[RPBE] rhombohedral Cu₃NbSe₃S [R3m], +2% biaxial strain in the (11-20) plane: average electron effective mass = 1.11 m₀
[HSE] monoclinic SnGe₃S₄ [Pm] (remark: doubtful): calculated direct band gap = 0.566 eV; vs experiment: Ge0.75Sn0.25S (Pnma): smallest direct gap 1.43 eV (nanostructure, diffuse reflectance)
[r²SCAN] rhombohedral FeCoSi₄ [R-3m], at 15 GPa: density of states N(E) averaged over approximately E_F ± 0.2 eV = 0.514 states/eV per atom
[HSE] low quartz (SiO₂), +1.6% biaxial strain in the (0001) plane: calculated direct band gap = 8.221 eV; vs experiment: unstrained SiO2 (P42/mnm): optical gap 8.75 eV (single crystal, 290 K, optical absorption threshold)
[GGA-PBEsol] orthorhombic W₂GeSi₃ [Cmmm], at 5 GPa: lattice parameter a = 4.533 Å, unit-cell parameter b = 7.856 Å, c lattice constant = 9.068 Å, mass per unit volume = 10.79 g/cm^3, mean nearest-neighbour distance = 2.589 Å, shortest center-to-vertex distance in the Si coordination polyhedron = 2.578 Å
[GGA-PBE] MgCdS2 [R-3m], at 4 GPa (remark: without LO-TO splitting): top zone-centre optical mode = 291 cm⁻¹
[r²SCAN] triclinic TaSbO₅ [P1], P1 order with 33% unlike pairs: mean atomic volume = 13.7 Å³/atom
[PBE+U] rhombohedral Ca₂MnMoO₆ [R-3m]: lattice parameter a = 5.574 Å, c lattice constant = 14.55 Å
[PET-OMat-S (machine-learned potential)] rhombohedral ScGe₃B₃ [R3m]: elastic stiffness constant C44 = 19.27 GPa
[PET-OMat-S (machine-learned potential)] orthorhombic Ag₃CuNi₂Sn₂ [Amm2] (remark: without LO-TO splitting): top zone-centre optical mode = 192 cm⁻¹
[GGA-PBE] monoclinic MnCu₅ [P2/m], +1.5% uniaxial strain along [001]: density of states N(E) averaged over approximately E_F ± 0.2 eV = 0.457 states/eV per atom, spin polarisation near the Fermi level = -32.44 %, largest local magnetic moment (spin contribution) = 3.378 Bohr magnetons, strain energy E_s = 1.440 meV atom⁻¹, axial stress under uniaxial loading (tensile positive) = 2.792 GPa
[SevenNet-0 (machine-learned potential)] cubic antiperovskite MgCNi₃, -1.6% biaxial strain in the (001) plane: strain energy E_s = 3.408 meV atom⁻¹, average in-plane normal stress (+ tensile, − compressive) = -3.161 GPa